| crystal | space group | theory | cell volume per atom [Å3/atom] | experimental value |
|---|---|---|---|---|
| monoclinic MoO2 | - | rVV10 | 11.4 | volume 10.83 Å³/atom (diffraction) |
| beta-Na2S2 | P63/mmc | AM05 | 22.4 | Na2S2 (R-3m): volume 26.23 Å³/atom (diffraction) |